Task: estimate the PET-MAD-S 1.6+D3(BJ) (machine-learned potential) result for a neutral vacancy on the selenium sublattice (V_Se) (site 1 of 5) in Ga2In2Se5Te in P1 (pure-element reservoirs, 30-atom supercell).
Answer: defect formation energy 1.07 eV

Task: estimate the EAM (force field) result for TaPt4 in I4/m.
Answer: shear modulus (Hill average) 26.88 GPa, Young's modulus (Hill average) 77.26 GPa, elastic constant C11 263.1 GPa, elastic constant C12 200.5 GPa, elastic constant C13 206.6 GPa and elastic constant C33 198.4 GPa

Q: What does WC give for a neutral Pt vacancy in Mo6PtGa in Pm-3 (32-atom cell)?
A: The density of states within about 0.4 eV of the Fermi level is 0.782 states/eV per atom.

Task: estimate the HSE06 result for a neutral Sn vacancy in Ru2InSn in P4/mmm (32-atom cell, from the pure elements) (remark: doubtful: it includes the strain energy of another functional's geometry).
Answer: defect formation energy 4.03 eV

Task: estimate the PBEsol result for NbMnCdZnO6 in P1.
Answer: net moment 0.40 μB/atom

Task: estimate the HSE06 result for a (0001)-oriented IrSr3N3 surface in P6_3/m (film thickness 5.2 Å).
Answer: work function 2.68 eV

Q: What does HSE06+D3 give for La4H3FCl8 in Imm2?
A: The calculated band gap is 5.57 eV.

Q: What does r2SCAN+SOC give for a (010)-oriented MoW2Nb surface in Immm (film thickness 4.5 Å)?
A: The work function is 4.49 eV.

Q: What does BEEF-vdW give for Zr substituting for Ti (site 1 of 2) in HfTi4Se8Te2 in P-3m1 (1 in 12)?
A: The density of states within about 0.4 eV of the Fermi level is 0.437 states/eV per atom.

Task: estimate the PBEsol result for DyNbO4 in C2/c (remark: doubtful: the gap is so narrow that the bands may be crossed or inverted).
Answer: calculated band gap 0.13 eV
When DyNbO4 (C2/c) is measured, the band gap is 4.9 eV (monoclinic fergusonite, powder, 300 K, diffuse reflectance).

Task: estimate the HSE06 result for a (11-20)-oriented Ni2Co3Rh surface in P3m1 (film thickness 6.3 Å).
Answer: density of states within about 0.2 eV of the Fermi level 0.214 states/eV per atom, spin polarisation near the Fermi level -0.55 % and largest spin moment on one atom 2.195 μB

Task: estimate the AM05 result for a neutral yttrium self-interstitial (Y_i) in Ga3RhY3Si2 in P31m (calculated in a cell of 27 atoms).
Answer: density of states within about 0.4 eV of the Fermi level 0.400 states/eV per atom

Task: estimate the v2-sregTM result for a (0001)-oriented BiAs3 surface in R-3m (film thickness 7.3 Å).
Answer: work function 4.48 eV

Q: What does r²SCAN give for gold on the palladium site (Au_Pd) (next to 8 Pd and 4 Ta) in Pd7Ta in C2/m (1/28 substitution)?
A: The lattice constant a is 5.611 Å, the lattice constant b is 5.610 Å, the lattice constant c is 8.209 Å, the mean distance from the doped site to its 12 nearest neighbours is 2.772 Å and the change in volume per atom is 0.587 %.

Q: What does PBEsol give for ScMnFeCoC in Pmmm?
A: The energy of mixing from ScMnCo2C and ScMnFe2C in the P4/mmm structure is -3.468 meV/atom.

Q: What does PET-MAD-S 1.6 (machine-learned potential) give for tin on the silver site (Sn_Ag) in gamma-CuTi-type AgTi (1/16 substitution)?
A: The substitution energy is -0.20 eV.

Q: What does r²SCAN give for AuAgCaSiS4 in C2?
A: The mean electron mass is 0.33 m_e.

Q: What does r2SCAN+rVV10 give for gold on the nickel site (Au_Ni) (site 3 of 3) in Ni6PdCo in Cmmm (1/24 substitution)?
A: The density of states within about 0.4 eV of the Fermi level is 0.982 states/eV per atom, the spin polarisation near the Fermi level is -71.05 %, the net spin moment of the cell is 26.14 μB and the largest spin moment on one atom is 2.013 μB.

Task: estimate the BEEF-vdW result for AlInSc2C in P4/mmm.
Answer: density of states within about 0.4 eV of the Fermi level 0.286 states/eV per atom

Q: What does MEAM (force field) give for a (010)-oriented Ni5Fe surface in Cmmm (film thickness 10.4 Å)?
A: The surface energy is 1.96 J/m2.

Task: estimate the r2SCAN+SOC result for Ga2Hf8C3N3 in P-3m1.
Answer: density of states within about 0.4 eV of the Fermi level 0.224 states/eV per atom

Q: What does HSE06 give for the (110) surface of K2Li2SnTe4 in Fmm2 (17.3 Å film) (remark: doubtful: it includes the strain energy of another functional's geometry)?
A: The surface energy is 0.18 J/m2.

Q: What does MACE-MPA-0 (machine-learned potential) give for a neutral vacancy on the aluminum sublattice (V_Al) (site 2 of 2) in LiHAlPO5 in P-1 (pure-element reservoirs, 36-atom supercell)?
A: The defect formation energy is 12.58 eV.

Task: estimate the HSE06 result for a neutral Nb-on-Zr antisite (next to 1 C and 5 N) in Zr5NbCN5 in P4/mmm (48-atom cell).
Answer: density of states within about 0.4 eV of the Fermi level 0.247 states/eV per atom